First-principles data

| formula | space group | system | method | remark | result | measured |
|---|---|---|---|---|---|---|
| MgPt5Si | P4/mmm, tetragonal | - | the Boltzmann equation for a metal (r²SCAN, scaled by Ziman's formula, with PBEsol's spin-orbit correction) | - | phonon-limited resistivity at 77 K from the Ziman formula (r2SCAN, including any spin-orbit correction) 4.07 micro-ohm cm | - |
| PdCrSbO6 | P42nm, tetragonal | - | r²SCAN+U | without scattering by spins | κ_ph,a (300 K, r2SCAN+U BTE) 25.15 W/m-K; b-axis lattice thermal conductivity κ_l at T = 300 K from Boltzmann transport theory at the r²SCAN+U level 25.15 W/m-K; c-axis lattice thermal conductivity at 300 K from the Boltzmann transport equation with r2SCAN+U 36.88 W/m-K; largest principal value of the r2SCAN+U BTE lattice thermal conductivity tensor at 300 K 36.88 W/m-K; average κ_L at 300 K without isotope scattering (r2SCAN+U, phonon BTE) 29.66 W/m-K | - |
| MgAl2S4 (magnesium thioaluminate) | Fd-3m, cubic | - | r2SCAN meta-GGA | - | TD-DFT optical penetration depth δ_p at λ = 30.4 nm 359.1 nm; TD-DFT optical penetration depth δ_p at λ = 58.4 nm 19.2 nm; TDDFT reflectance at 30.4 nm 0.23 %; TDDFT reflectance at 58.4 nm 10.5 % | - |
| KLuO2 | R-3m, rhombohedral | - | r²SCANh | - | static k value 12.7 | - |
| BaSrCoN2 | C2/m, monoclinic | - | Boltzmann equation in r²SCAN | - | wave-like tunneling fraction of the lattice thermal conductivity at 300 K from the Boltzmann transport equation with r2SCAN 4.68 %; mode-averaged phonon linewidth normalized by frequency at 300 K with the r2SCAN meta-GGA 2.8 % | - |
| BaReN3 | C2/c, monoclinic | - | r2SCAN meta-GGA | - | interband spacing to the next-higher band at the electron band edge 0.23 eV; smallest separation ΔE_min to the next band for near-edge hole states 0.00 eV; lowest hole effective mass in any crystal direction 3.91 m0; highest hole effective mass in any crystal direction 10.76 m0; energy separation between the VBM and the opposite-spin valence band edge 0.00 eV; energy separation between the highest and second-highest valence bands at the VBM k-point 0.08 eV | - |
| Ba2ZnTeO6 | C2/m | - | HSE06 hybrid DFT | - | theoretical electronic band gap 3.85 eV | Ba2ZnTeO6 (12-layer polytype, R-3m): band gap = 3.52 eV (powder, UV-visible absorption) |
| Hf4ZrN5(310) | I4/m, tetragonal | - | GGA-PBEsol | - | WF 2.33 eV | - |
| TlIn5S7 | P21/m, monoclinic | temperature: 900, bands: hse06, carriers: holes, doping: 19 | strained cells' levels (r²SCAN, without spin-orbit coupling) | - | hole deformation potential 3.2 eV | - |
| ilmenite-type ZnGeO3 | R-3 | - | r²SCAN+rVV10 | - | E_f -1.82 eV per atom | - |
| MgZnPtO4 | Imma, orthorhombic | - | r2SCAN meta-GGA | - | largest eigenvalue of κ_lat (r2SCAN, phonon BTE, T = 300 K) 49.03 W/m-K | - |
| CuV2O6 (copper metavanadate) | P-1, triclinic | - | HSE06 hybrid DFT | - | volume 13.1 Å3/atom | - |
| NaCu3Se2 | C2/m | - | HSE06 hybrid DFT | - | volume 18.8 Å3/atom | - |
| Zr5Sb3S | P63/mcm, hexagonal | - | GGA-PBEsol | - | density ρ 7.75 g cm⁻³; energy above the convex hull of competing phases -24 meV atom⁻¹; electronic density of states at the Fermi level N(E_F) 0.51 per eV per atom | - |
| delafossite LaCuO2 | - | - | DD-r²SCANH with spin-orbit coupling | - | theoretical electronic band gap 4.48 eV | - |
| YPd2Al | P63/mmc, hexagonal | - | r2SCAN meta-GGA | - | volume 18.7 Å3/atom | - |